Simulation summary

DFT (PBE) gives AlVSb (#151) a volume of 17.1 Å^3/atom. DFT (PBEsol) predicts that Zn3S2Se (P3m1) has a volume of 20.3 Å^3/atom. DFT (PBEsol) gives the neutral point defect Si_{Pd} (site 2 of 3) in Pd5PtSi3 (#8) (simulation box of 27 atoms) a density of states within about 0.4 eV of the Fermi energy of 0.240 states/eV per atom. DFT (PBEsol) gives the neutral point defect O_{i} in TiZrBa2O6 (#99) (simulation box of 30 atoms) a calculated widest DOS gap near the Fermi level E_F of 2.480 eV and a calculated gap between the highest occupied and lowest unoccupied levels of 2.480 eV. When undoped TiZrBa2O6 (alloy, Pm-3m) is measured, the band gap is 3.3 eV (diffuse reflectance). DFT (PBEsol) predicts that the (100) surface of PdSeS (Pca21) (8.5 Å film) (remark: doubtful: the gap is so narrow that the bands may be crossed or inverted) has a calculated smallest valence-to-conduction band gap at the same k-point of 0.081 eV. When bulk PdSeS (alloy, Pbca) is measured, the band gap is 0.65 eV. DFT (PBEsol) predicts that the neutral point defect Vac_{C} in Nb2CN (#164) ((0001)-oriented, in-plane biaxial strain of +2%, supercell size 36 atoms) has a density of states within about 0.4 eV of the Fermi energy of 0.439 states/eV per atom. HSE06@PBE predicts that AlInMgO4 (#74) has a calculated widest DOS gap near the Fermi level E_F of 4.297 eV and a calculated gap between the highest occupied and lowest unoccupied levels of 4.297 eV. DFT-LDA gives PbIn3Pd12 (#229) an E_f of -0.41 eV atom⁻¹. DFT (PBE) gives the point defect I_{Te} (site 3 of 3) in Zn4SeTe3 (#160) (site fraction 1/12) a cell length a of 4.328 Å, a c-axis length of 42.34 Å, a doped-site bond distance d_avg, averaged over the 4 nearest neighbours of 2.897 Å and a per-atom volume change ΔV/V_0 of 2.083 %. r²SCAN+D4 predicts that ZnCd2MgS4 (#6) has a B_0 of 65 GPa. HSE06+D3(BJ) predicts that the (100) surface of Rb2SnO2 (P212121) (5.9 Å film) has an ionization potential (IP) of 3.34 eV. PBE0@PBE predicts that Cd4Se3S (#215) has a calculated E_gap of 2.22 eV. SCAN gives GaAlY2O6 (#146) a calculated E_gap of 5.75 eV. DFT (PBEsol) gives a (001)-oriented surface of anatase-type ZrO2 (10.7-Å-thick slab) a CBM depth below vacuum of 2.82 eV. In experiments on ZrO2 (phase not stated), the electron affinity is 2.5 eV. DFT (PBEsol) gives Zn2CdMg3O6 (#8) a mean interatomic distance between magnesium and its 6 nearest neighbouring atoms of 2.149 Å and a mean interatomic distance between cadmium and its 6 nearest neighbouring atoms of 2.247 Å. DFT (PBE) predicts that a (11-20)-oriented surface of TiSiC2 (#186) (6.4-Å-thick slab) has a nearest-neighbor distance averaged over all atoms of 1.877 Å, a height difference between the highest and lowest nuclei in the film of 4.964 Å and a shortest interatomic distance d_min of 1.795 Å. PET-MAD-S 1.6+D3(BJ) (machine-learned potential) gives the (110) surface of zinc-blende GaAs (F-43m) (22.0 Å film) a surface energy σ of 0.82 J/m2. When the (110) surface of GaAs (F-43m) is measured, the surface energy is 0.86 J/m² (zinc-blende, (110) face). r2SCAN meta-GGA gives LiC (Immm) a calculated E_gap of 3.76 eV. DFT (PBEsol) predicts that Al2GaIn2As5 (#160) (remark: without LO-TO splitting) has an ω_max(Γ) of 366 cm^-1. DFT-LDA predicts that Sc3AlIn2N6 (C2/m) has a mean interatomic distance between indium and its 6 nearest neighbouring atoms of 2.276 Å and a mean interatomic distance between aluminum and its 6 nearest neighbouring atoms of 2.143 Å. SevenNet-0 (machine-learned potential) predicts that TaLuO4 (#12) has a B_0 of 151 GPa. DFT (PBE) predicts that a slab model of the (001) surface of CaSi (thickness of about 8 Å, with substitution of the outermost Ca by Sr) has a nearest-neighbor distance averaged over all atoms of 2.754 Å, a vertical distance between the top and bottom atoms of 6.649 Å and a first-neighbor distance from a substitutional site to the film's host atoms of 3.162 Å. DFT (PBE) gives a (010) film of CoFe (about 8 Å thick ({110} on the underlying cubic axes)) a WF of 4.77 eV. DFT (PBEsol) predicts that a (110)-oriented surface of AgLiCl2 (#123) (8.0-Å-thick slab) has an ionization potential (IP) of 4.90 eV.